Simulation summary

Formula & Symmetry & Case & Method & Remark & Result & experiment \\
\hline
RbBiF6 & R-3 & - & r²SCAN+rVV10 & - & density 5.34 g/cm³; energy above competing phases -82 meV/atom; cohesive energy 3.53 eV/atom & - \\
orthorhombic B1 La1 S3 & Pna2_1, No. 33 & - & DFT (PBE) & - & energy of formation -1.34 eV per atom & - \\
monoclinic Cd3 Li1 Rb1 S4 & Cm, No. 8 & - & DFT (r2SCAN) & - & density 4.15 g/cm³; energy above competing phases 10 meV/atom; cohesive energy 2.96 eV/atom & - \\
titanium dioxide(B) & C2/m, No. 12 & - & hybrid DFT (HSE06) & - & volume 11.8 Å³ per atom & TiO2 (P42/mnm): volume = 10.39 Å³/atom (diffraction) \\
monoclinic Mn(OH)3 (manganese(III) hydroxide) & Cc, No. 9 & - & r²SCAN+rVV10 & - & density 3.28 g/cm³; energy above competing phases 36 meV/atom; cohesive energy 4.14 eV/atom; states at Fermi level 0.03 per eV per atom & - \\
tetragonal Cr1 Fe1 Ni2 & P4/mmm, No. 123 & - & DFT (r2SCAN) & - & energy of formation -0.01 eV per atom & - \\
orthorhombic Be2 Co3 P1 & P2_12_12_1, No. 19 & non-spin-polarized & DFT (r2SCAN) & - & volume 9.2 Å³ per atom & - \\
cubic ZrO2 & Fm-3m & - & DFT (PBE) & - & bulk modulus 236 GPa & ZrO2 (cubic, Fm-3m): bulk modulus = 239 GPa (film, nanostructure, nanocrystalline, 5-10 nm grains, stabilizer-free, derived from indentation, nanoindentation) \\
CuNb2Te4 & P-3m1 & - & r²SCAN+D4 & - & net moment 0.00 μB per atom & - \\
orthorhombic AlO(OH) (aluminum oxyhydroxide) & Cmc2_1, No. 36 & - & hybrid DFT (HSE06) & - & theoretical least direct gap 7.27 eV & - \\
orthorhombic LaPO4 (lanthanum phosphate) & Cmcm, No. 63 & - & DFT (r2SCAN) & - & volume 14.0 Å³ per atom & LaPO4 (P21/c): volume = 12.79 Å³/atom (diffraction) \\
tetragonal Hf1 O6 Sr2 Ti1 & I4/m, No. 87 & - & DFT (PBE) & - & energy of formation -3.22 eV per atom & - \\
monoclinic Hg3 Se4 Tl2 & P2/c, No. 13 & - & r²SCAN+rVV10 & - & bulk modulus 33 GPa & - \\
cubic Br6 Cs2 Ru1 & Fm-3m, No. 225 & - & r²SCAN+rVV10 & - & net moment 0.00 μB per atom & - \\
cubic Cs4 I6 Mg1 & Im-3m, No. 229 & - & r²SCAN+rVV10 & - & energy of formation -1.57 eV per atom & - \\
KCuTiI6 & R3 & - & r²SCAN+rVV10 & - & energy of formation -0.82 eV per atom & - \\
hexagonal Cs1 Li1 Pt1 & P6_3/mmc, No. 194 & - & r²SCAN+rVV10 & - & energy of formation -0.10 eV per atom & - \\
orthorhombic LaCrO3 (lanthanum chromite) & Pnma, No. 62 & - & DFT (r2SCAN) & - & largest atomic moment 2.33 μB; magnetisation 0.00 T; lead of parallel spins over the best other order -80 meV per magnetic atom & ordered moment = 2.5 μB (orthorhombic perovskite, for Cr, neutron diffraction) \\
orthorhombic K1 Ni1 O2 & Ima2, No. 46 & - & r²SCAN+U & - & energy of formation -1.18 eV per atom & - \\
orthorhombic Cr1 O8 Ti3 & Cmmm, No. 65 & - & DFT (r2SCAN) & - & energy of formation -2.99 eV per atom & - \\
cubic Pa1 Se3 Tl1 & Pm-3m, No. 221 & - & r²SCAN+rVV10 & - & bulk modulus 61 GPa & - \\
orthorhombic Mg1 P2 Sr2 & Ibam, No. 72 & - & hybrid DFT (HSE06) & - & theoretical least direct gap 1.98 eV; density 3.27 g/cm³ & - \\
RbLaSe2 & R-3m & - & hybrid DFT (HSE06) & - & theoretical band gap 3.04 eV & - \\
trigonal Ca1 Lu1 Rb1 Se3 & P3m1, No. 156 & - & r²SCAN+rVV10 & - & net moment 0.00 μB per atom & - \\
CdMnI4 & Cm & - & r²SCAN+rVV10 & the magnetic order is undecided & largest atomic moment 4.53 μB; magnetisation 0.08 T; lead of parallel spins over the best other order -17 meV per magnetic atom & - \\
KSrNbTcO6 & P4/nmm & - & DFT (r2SCAN) & - & density 5.45 g/cm³; energy above competing phases -16 meV/atom; cohesive energy 5.86 eV/atom & - \\
Ac2Ni2O5 & Pmmm & - & r²SCAN+U & - & theoretical band gap 0.00 eV & - \\
Cu2ZnSiTe4 & I-4 & - & DFT (PBE) & - & net moment 0.00 μB per atom & - \\
orthorhombic Ce1 Si5 & Immm, No. 71 & - & DFT (PBE) & - & theoretical band gap 0.00 eV & - \\
cubic NaAu (sodium auride) & Fd-3m, No. 227 & - & DFT (r2SCAN) & - & volume 19.7 Å³ per atom & - \\
orthorhombic H6 Mg1 Ti2 & Immm, No. 71 & - & DFT (r2SCAN) & - & net moment 0.00 μB per atom & - \\
rhombohedral Bi2 S2 Se1 & R3m, No. 160 & - & r²SCAN+D4 & - & energy of formation -0.41 eV per atom & - \\